First-principles data

The (100) surface of CsPb2F5 (I4/mmm) (4.7 Å film) was studied in SevenNet-l3i5 (machine-learned potential) (remark: doubtful: the cells may differ in a second way, such as a distortion that only some of them made, so their differences needn't come from the stated change), where its specific surface energy equals 0.11 J m-2.

Within r2SCAN, Al substituting for Ge in MnGaGe (P4/nmm) (1 in 8) (remark: doubtful: the cells may be in different spin or electronic states, so their differences needn't come from the stated change) is found to have a ΔE$_{sub}$ of -0.04 eV.

A (001)-oriented surface of Cd1 K1 Sn1 Te4 Tl1 (I222) (12.7 Å thick film) was studied in HSE06, where its average nearest-neighbor distance equals 2.987 angstrom, its z$_{max}$ − z$_{min}$ of the slab's atomic positions equals 11.80 angstrom and its min. internuclear distance equals 2.749 angstrom.

Within BEEF-vdW, Sn substituting for In (site 3 of 5) in In5N3P2 (Cm) (1 in 15) is found to have a density of states within about 0.4 eV of the Fermi energy of 0.079 states/eV per atom.

SrRh6Sb3As (P-6m2) was studied in WC, where its density of states within about 0.4 eV of the Fermi energy equals 0.481 states/eV per atom.

A neutral missing C atom in C1 O2 Ti6 (Pnnm) (36-site supercell) was studied in r2SCAN, where its average outward movement of the atoms coordinating the defect site equals 0.035 angstrom and its max. displacement of host atoms equals 0.077 angstrom.

Within evGW@r2SCAN, Ba3 Mg1 Nb1 O9 Ta1 (P3m1) is found to have a calculated widest DOS gap near the Fermi level E$_F$ of 5.252 eV and a calculated occupied-unoccupied gap of 5.252 eV.

Within vdW-DF-cx, PtV$_2$Se$_6$ (platinum vanadium selenide) (C2/m) is found to have a density of states within about 0.4 eV of the Fermi energy of 0.536 states/eV per atom, a spin polarization near E$_F$ of 30.93 % and a maximum local spin moment of 1.135 μB.

Substitutional Ge on the Li site (site 2 of 2) in hexagonal LiO (P6$_3$/mmc) (on 1 of 16 sublattice sites) was studied in HSE06, where its calculated widest DOS gap near the Fermi level E$_F$ equals 1.901 eV, its calculated occupied-unoccupied gap equals 1.694 eV, its net spin magnetic moment per cell equals 3 μB and its maximum local spin moment equals 0.466 μB. When undoped LiO (P63/mmc) is measured, the optical gap is 3.0 eV (powder, 295 K, UV/Vis diffuse reflectance).

Neutral H at an interstitial site in La$_2$NiPtO$_6$ (lanthanum nickel platinum oxide) (C2/m) (30-site supercell) was studied in r2SCAN+rVV10 (remark: not the ground state), where its net spin magnetic moment per cell equals 5 μB and its maximum local spin moment equals 1.608 μB.

Within r2SCAN+rVV10, neutral H at an interstitial site in Rb$_4$MnBr$_6$ (rubidium manganese bromide) (R$\bar{3}$c) (44-site supercell, all Δμ = 0 relative to the elemental phases) (remark: doubtful: it includes the strain energy of another functional's geometry) is found to have a ΔE$_f$ of 1.45 eV.

V$_3$Ga$_2$N (vanadium gallium nitride) (P4$_1$32) was studied in PBEsol+DMFT, where its largest local d moment surviving at long times in the paramagnet equals 0.235 μB and its largest instantaneous d-electron local moment equals 1.844 μB.

Within PET-OMat-S (machine-learned potential), the Co-Pt-Al compound Co$_3$PtAl$_4$ (Im$\bar{3}$m) is found to have a transverse sound velocity v$_t$ of the polycrystalline aggregate of 2.539 km/s and a Debye temperature derived from elastic moduli of 366.4 K.

NbIrCuAl (F-43m) was studied in HSE06, where its calculated band gap equals 0.50 eV.

HfTa$_2$NbC$_4$ (hafnium tantalum niobium carbide) (Pmm2) was studied in PBEsol, where its density of states within about 0.4 eV of the Fermi energy equals 0.315 states/eV per atom.

Within HSE06, a (10$\bar{1}$0)-oriented surface of hexagonal YH$_3$O$_3$ (10.8 Å thick film) is found to have a CBM depth below vacuum of 1.38 eV.

A (100)-oriented surface of H2 O5 V2 (C2/m) (11.9 Å thick film) was studied in GAM, where its vacuum work function equals 5.24 eV.

the Ca-Ga compound CaGa$_4$ (I4/mmm) was studied in r2SCAN, where its density of states within about 0.4 eV of the Fermi energy equals 0.221 states/eV per atom.

A neutral Y vacancy in YRh2Zn3 (P6/mmm) (36-atom cell) was studied in HSEsol, where its density of states within about 0.4 eV of the Fermi energy equals 0.379 states/eV per atom.

Within r2SCAN, a (100)-oriented surface of As1 Ge1 Ni1 Zr1 (P4/nmm) (5.6 Å thick film) is found to have a specific surface energy of 1.74 J m-2.

Within r2SCAN, a (110)-oriented surface of C1b MnRhSb (6.4 Å thick film) is found to have a density of states within about 0.2 eV of the Fermi energy of 0.594 states/eV per atom and a maximum local spin moment of 4.287 μB.

Within HISS+SOC, Y$_2$Sb (yttrium antimonide) (I4/mmm) is found to have a calculated band gap of 0.00 eV.

A neutral N vacancy (site 3 of 3) in HfTi7N4 (Imm2) (36-atom cell) was studied in r2SCAN, where its density of states within about 0.4 eV of the Fermi energy equals 0.519 states/eV per atom.

Si substituting for C in Ti3PtC2 (P63/mmc) (1 in 16) was studied in r2SCAN+D3(BJ)+SOC, where its density of states within about 0.4 eV of the Fermi energy equals 0.516 states/eV per atom.